L11 PtCu in R-3m, at 1.5 GPa; r2SCAN; cell volume per atom 13.6 Å³ per atom
Ir; r2SCAN; cell volume per atom 14.2 Å³ per atom [lab value: volume = 14.15 Å³/atom (diffraction)]
IrRhPt2 in P3m1; LDA; cell volume per atom 14.3 Å³ per atom
rhombohedral C in #166; optB88-vdW; cell volume per atom 9.1 Å³ per atom [lab value: C (Fd-3m): volume = 5.67 Å³/atom (diffraction)]
tetragonal ordered Sc₀.₅Al₀.₅N in #115; RPBE; cell volume per atom 12.7 Å³ per atom
TiNbCo6 in P-6m2; PBEsol; cell volume per atom 11.3 Å³ per atom
AuCu3-type MgPd₃; PBE; cell volume per atom 15.9 Å³ per atom
cubic K in #229; PBEsol; cell volume per atom 70.9 Å³ per atom [lab value: volume = 75.62 Å³/atom (diffraction)]
AlB2-type ZrB2 in P6/mmm; PBE; cell volume per atom 10.3 Å³ per atom [lab value: volume = 10.18 Å³/atom (diffraction)]
tetragonal InGa₂Sb₃ in #119; PBE; cell volume per atom 31.9 Å³ per atom
cubic MgAg₂In in #225; LDA; cell volume per atom 17.5 Å³ per atom
trigonal InAl₂N₃ in #156; PET-OMat-S (machine-learned potential); cell volume per atom 12.3 Å³ per atom
cubic ordered LiBr₀.₇₅Cl₀.₂₅ in #221; PBE; cell volume per atom 20.0 Å³ per atom
GaAlAs2 in P3m1; PET-OMAD-S (machine-learned potential); cell volume per atom 22.8 Å³ per atom
MoSi2-type Ti2Pd in I4/mmm, +0.75% biaxial strain in the (001) plane; MACE-MPA-0 (machine-learned potential); cell volume per atom 16.1 Å³ per atom [lab value: unstrained Ti2Pd (I4/mmm): volume = 16.00 Å³/atom (diffraction)]
shandite-type Ni₃Sn₂S₂ in #166; PW91; cell volume per atom 16.9 Å³ per atom [lab value: volume = 16.25 Å³/atom (diffraction)]
TaNb2N3 in P-6m2; PBEsol; cell volume per atom 10.6 Å³ per atom
rhombohedral PbSnSe₂ in #166; PBE; cell volume per atom 28.9 Å³ per atom
cubic YHg in #221; BLYP; cell volume per atom 26.4 Å³ per atom [lab value: volume = 24.92 Å³/atom (diffraction)]
PbCdSe2 in R-3m; PBEsol; cell volume per atom 25.3 Å³ per atom
cubic LiGa in #227; PBEsol; cell volume per atom 14.6 Å³ per atom [lab value: volume = 14.67 Å³/atom (diffraction)]
rocksalt HfB in #225; PBE+SOC; cell volume per atom 14.1 Å³ per atom
MgGeN2 in P3m1, -0.8% biaxial strain in the (0001) plane; WC; cell volume per atom 11.9 Å³ per atom
low quartz (SiO₂); rigid-ion Morse (force field); cell volume per atom 12.7 Å³ per atom [lab value: volume = 12.58 Å³/atom (diffraction)]